Calculated properties

When cupric dichromate (space group C2/c) is calculated with r2SCAN+U, the calculated VBM–CBM gap is 1.1 eV.

We ran PBEsol on Si3Ge on Si at −1% strain, with Al–P pairs and found that its magnitude of the barrier-layer strain ε_b is 2.09 %.

When Pa3PbB (space group Pm-3m) is calculated with r2SCAN+rVV10 (remark: the magnetic order is undecided), the net magnetic moment μ is 0.1 μB/atom.

When the S-segregated Σ5(310) GB in Pd is calculated with PBE, the γ_GB is -0.025 J/m^2, the grain-boundary segregation energy E_seg is -1.40 eV per solute, the segregation energy ΔE_seg for the least favourably bound solute atom is -1.40 eV and the dilation perpendicular to the boundary plane is 0.755 Å.

When titanium pyroarsenate (space group C2) is calculated with r2SCAN, the average volume per atom is 13 A^3/atom. In experiments on TiAs2O7 (C2/c), the volume is 12.46 Å³/atom (298 K, diffraction).

We ran DD-RSH-CAM with spin-orbit coupling on α-caesium chloride (space group Pm-3m) and found that its calculated DD-RSH-CAM minimum direct gap minus fundamental gap is 0.00 eV.

We ran HSE06+D3 on LaBi2O4I (space group P4/mmm) and found that its average volume per atom is 19 A^3/atom. Experimentally, LaBi2O4I (P4/mmm) has a volume of 19.32 Å³/atom (diffraction).

We ran HSE (25% exact exchange in Si, 33% in Ge) defect energies with mass action on annealed Ga-doped Si (Ga content 10^20.37 cm⁻³, growth temperature 1200 °C, hydrogen pressure during growth 10^0 bar, annealing temperature 600 °C) (remark: in holes, at the solubility limit) and found that its base-10 logarithm of the doping limit per cm³ is 20.06.

We ran r2SCAN on LaOS (space group Cmce) and found that its net magnetic moment μ is 0.0 μB/atom.

We ran HSE06 on InGeAsO6 (space group P312) and found that its calculated E_g^dir is 4.11 eV.

We ran HSE06 on Ra2CuO2I (space group R-3m) and found that its calculated VBM–CBM gap is 3.5 eV.

We ran r2SCAN+rVV10 on Na2PdP2 (space group Cmcm) and found that its ρ is 3.41 g cm⁻³ and its cohesive energy is 3.28 eV/atom.

When InGaS3 (space group P-1) is calculated with r2SCAN, the ρ is 3.90 g cm⁻³, the formation energy ΔE_cp relative to the most competing phases is 19 meV per atom and the cohesive energy is 3.60 eV/atom.

We ran r2SCAN+rVV10 on copper(I) perrhenate (space group P2/c) and found that its average volume per atom is 11 A^3/atom.

When MgGaAlTe4 (space group I-4) is calculated with r2SCAN+rVV10, the net magnetic moment μ is 0.0 μB/atom.

We ran PET-MAD on the YNiSn (101) surface (space group Pnma) and found that its adsorption energy of intact CH4 from a machine-learned potential, with geometries optimized by the same potential is -0.34 eV and its CH4 dissociation final-state energy E_FS (adjacent fragments, ML potential energies and geometries) is -0.51 eV.

We ran LDA on P in Si(001) under +2% strain exposed to As at Δμ_As = −0.33 eV and found that its γ is 0.819 J/m^2, its Δμ at which the surface clears is -0.902 eV, its mean surface stress ⟨f⟩ is 1.97 N/m and its absolute chemical potential offset from the nearest phase boundary is 0.53 eV.

We ran r2SCAN+rVV10 on the β-strontium carbodiimide (01-12) surface (space group R-3m) and found that its specific surface energy is 0.5 J/m^2.

We ran r2SCAN on K5AlO4 (space group I222) and found that its ΔE_f is -1.9 eV/atom.

When Ba5Cd4Zn6O15 (space group C2/m) is calculated with r2SCAN, the ρ is 6.78 g cm⁻³, the formation energy ΔE_cp relative to the most competing phases is 42 meV per atom and the cohesive energy is 4.11 eV/atom.

When the H3CO–Si(NH)–O–Si(O)–OCH3 dimer is calculated with PBE, the ΔE(strain + steric) is 1.32 eV per dimer and the ionization energy (IE) is 3.79 eV.

When the lutetium oxide iodide (001) surface (space group P4/nmm) is calculated with r2SCAN+rVV10, the VBM depth below vacuum is 6.4 eV.

When β-ZrNiH (space group Cmcm) is calculated with r2SCAN, the net magnetic moment μ is 0.0 μB/atom.

When K3SbI (space group C2/m) is calculated with HSE06, the calculated E_g^dir is 0.67 eV.

We ran r2SCAN on YScGe3S (space group Cmcm) and found that its calculated VBM–CBM gap is 0.0 eV.

When NdScTe3 (space group Cmcm) is calculated with r2SCAN, the ΔE_f is -1.6 eV/atom.

When SrBNCl2 (space group P-3m1) is calculated with G0W0 from r2SCAN, the minimum over k of E_c(k) − E_v(k) in r2SCAN-based G0W0 is 6.79 eV and the difference between the direct and fundamental band gaps (G0W0 from r2SCAN) is 0.78 eV.

We ran r2SCAN on RbCaF3 (space group Pm-3m) and found that its ρ is 3.44 g cm⁻³ and its cohesive energy is 4.81 eV/atom. Measurements on it find a density of 3.429 g/cm³ (cubic perovskite, 298 K, X-ray density).

When BaAgP (space group P63/mmc) is calculated with r2SCAN, the average volume per atom is 26 A^3/atom. When BaAgP (P63/mmc) is measured, the volume is 25.76 Å³/atom (diffraction).

When the ScMoRu2 (331) surface (space group Fm-3m) is calculated with r2SCAN+rVV10, the specific surface energy is 2.4 J/m^2.

When Lu2HfO4I2 (space group I4/mmm) is calculated with r2SCAN+D4, the net magnetic moment μ is 0.0 μB/atom.

When HgZn2F6 (space group Pnma) is calculated with r2SCAN+rVV10, the ρ is 6.65 g cm⁻³, the formation energy ΔE_cp relative to the most competing phases is 12 meV per atom and the cohesive energy is 3.30 eV/atom.